DFT results

DFT-r2SCAN predicts that cubic Nb3Sb [Pm-3n] (+1% isotropic strain within the (111) plane) has a volume of 18.6 Å³/atom. Experimentally, unstrained Nb3Sb (Pm-3n) has a volume of 18.19 Å³/atom (diffraction).
MACE-MPA-0 (machine-learned potential) gives trigonal ZrSiGe2 [P3m1] a volume of 24.2 Å³/atom.
DFT-PBEsol predicts that Nb2S5 [I4/mmm] (at 4 GPa) has a volume of 30.8 Å³/atom.
DFT-PBEsol gives monoclinic GeSi2O6 [C2] (uniaxially strained by +1.6% along [100]) a volume of 13.2 Å³/atom.
PET-OMat-S (machine-learned potential) predicts that xifengite (Fe5Si3) (-3.6% isotropic strain within the (0001) plane) has a volume of 10.8 Å³/atom. When unstrained Fe5Si3 (P63/mcm) is measured, the volume is 11.58 Å³/atom (diffraction).
WC gives Pb3Se2Te [Immm] a volume of 30.7 Å³/atom.
DFT-PBE predicts that GaAl4P5 [I-4m2] has a volume of 20.9 Å³/atom.
DFT-PBEsol predicts that rhombohedral ZnPb6Se7 [R-3m] has a volume of 26.8 Å³/atom.
DFT-r2SCAN gives B2 rhodium aluminide (under 5 GPa pressure) a volume of 12.9 Å³/atom.
SevenNet-0+D3(BJ) (machine-learned potential) gives B3 magnesium sulfide a volume of 22.2 Å³/atom. As measured, MgS (Fm-3m) has a volume of 17.61 Å³/atom (diffraction).
DFT-PBE gives rhombohedral AlBiO3 [R3m] a volume of 11.6 Å³/atom.
DFT-PBEsol gives cubic Co3Ir [Pm-3m] (remark: doubtful) a volume of 11.4 Å³/atom.
MACE-MPA-0 (machine-learned potential) predicts that tetragonal Ta2LaCs2O8 [P4/mmm] (uniaxially strained by -1.6% along [100]) has a volume of 17.8 Å³/atom.
DFT (LDA) gives trigonal GeSi5 [P3m1] a volume of 20.1 Å³/atom.
DFT-PBEsol predicts that monoclinic Ge2Bi2SeTe4 [Cm] (+3% isotropic strain within the (001) plane) has a volume of 31.9 Å³/atom.
PBE+D3(BJ) predicts that trigonal Hf3S2Se3Te [P3m1] (+2.4% isotropic strain within the (0001) plane) has a volume of 24.8 Å³/atom.
WC gives CdZnTe2 [Pmn21] a volume of 31.1 Å³/atom.
DFT-PBE predicts that face-centered tetragonal indium (under 4 GPa pressure) has a volume of 25.1 Å³/atom. As measured, In (I4/mmm) at ambient pressure has a volume of 26.14 Å³/atom (diffraction).
PET-OMat-S (machine-learned potential) gives tetragonal MgCaNH [I4_1md] a volume of 13.6 Å³/atom.
DFT-PBE predicts that rhombohedral NiCoLa2 [R3m] (under 6 GPa pressure) has a volume of 22.3 Å³/atom.
MACE-MPA-0 (machine-learned potential) gives orthorhombic Fe6CoMn [Pmm2] a volume of 11.0 Å³/atom.
DFT-PBE gives tetragonal LaCa3Ge8 [P-4m2] (+0.5% isotropic strain within the (100) plane) a volume of 24.4 Å³/atom.
GFN1-xTB (tight binding) gives InGa2P3 [P3m1] a volume of 23.4 Å³/atom.
DFT-PBE gives monoclinic Sn4AuIn4Ag [C2] a volume of 26.1 Å³/atom.
DFT-PBEsol predicts that orthorhombic MoCrW2O12 [Imm2] has a volume of 13.6 Å³/atom.
PW91 predicts that monoclinic AlGaS3 [Cm] has a volume of 19.6 Å³/atom.
DFT-PBEsol gives tetragonal TlAuSe2 [I-4m2] (+1% isotropic strain within the (001) plane) a volume of 24.6 Å³/atom.
DFT-r2SCAN gives orthorhombic BaCsI3 [Pnma] (uniaxially strained by -1.5% along [001]) a volume of 50.5 Å³/atom.
DFT-PBEsol predicts that tetragonal barium manganese arsenide [I4/mmm] (+3% isotropic strain within the (110) plane) has a volume of 21.8 Å³/atom.
DFT (LDA) predicts that cubic potassium hexabromoselenate [Fm-3m] has a volume of 28.4 Å³/atom. Measurements on K2SeBr6 (Fm-3m) find a volume of 30.91 Å³/atom (diffraction).
MACE-MPA-0 (machine-learned potential) gives SnGe2STe2 [Cm] (+1% uniaxial strain along [010]) a volume of 28.0 Å³/atom.
DFT-PBE gives orthorhombic Nb2TaC3 [Immm] a volume of 11.3 Å³/atom.